formula  space group  system  functional  remark  formation enthalpy [eV/atom]  measured
Co3Ni3Pt2  Pmmn  2 + 2 superlattice  DFT-r2SCAN  -  -0.10  -
γ-TiAl  P4/mmm  -  r2SCAN+SOC  -  -0.45  formation enthalpy = -72.7 kJ/mol
ordered LuTa0.5Nb0.5O4  P-1  2 + 2 superlattice  DFT-HSE06  -  -3.31  -
LaYIr2AlGa2  Cm  1 + 1 superlattice  DFT-HSE06  doubtful: it includes the strain energy of another functional's geometry  -0.88  -
Ba2HgSn  P4/mmm  -  WC  doubtful: it includes the strain energy of another functional's geometry  -0.62  -
Ta4ReWMn2  Pmm2  -  DFT-HSE06  -  0.05  -
Sc4Au2ZnAl  R-3m  -  DFT (LDA)  doubtful: it includes the strain energy of another functional's geometry  -0.61  -
ordered Zr0.5Ti0.5Se2  P2/m  -  r2SCAN+D3(BJ)  -  -1.42  -
ordered Cd0.5Hg0.5CN2  P-3m1  3 + 3 superlattice  DFT (LDA)  doubtful: it includes the strain energy of another functional's geometry  0.14  -
BaSbO3  C2/m  -  DFT-HSE06  -  -2.07  -
Ba2Sr2SeSTe2  Pm  2 + 2 superlattice  DFT-HSE06  -  -2.10  -
L21 TiFe2Al  -  -  DFT-PBEsol  -  -0.51  -
ordered Hf0.25Zr0.25Ti0.5Se0.5Te1.5  Pm  1 + 1 superlattice  r2SCAN+rVV10  doubtful: it includes the strain energy of another functional's geometry  -1.03  -
Ni6SiGe  R-3m  2 + 2 superlattice  SCAN+rVV10  doubtful: it includes the strain energy of another functional's geometry  -0.39  -
IrRhSi2  P2_1/m  1 + 1 superlattice  SG4  -  -0.86  -
Heusler NbCo2Ga  -  -  MACE-MPA-0 (machine-learned potential)  -  -0.31  -
Rb2LaReN4  I-4  -  DFT-HSE06  -  -0.57  -
ordered GaP0.5As0.5  Cm  -  PET-OMAD-S (machine-learned potential)  -  -0.35  -
VZnCd2  P4/mmm  -  vdW-DF-C09  doubtful: it includes the strain energy of another functional's geometry  0.13  -
ScNiGa  Imma  -  DFT-r2SCAN  -  -0.64  -
Pt3PdCoNiSi6  Pm  -  MACE-MPA-0 (machine-learned potential)  -  -0.52  -
ordered SnZn0.5Cd0.5Te2  P3m1  2 + 2 superlattice  optPBE-vdW  -  -0.24  -
Zr3In  Pm-3n  -  PET-OMAD-S (machine-learned potential)  -  -0.26  -
Co2PtCu3  Amm2  -  DFT-PBEsol  -  0.07  -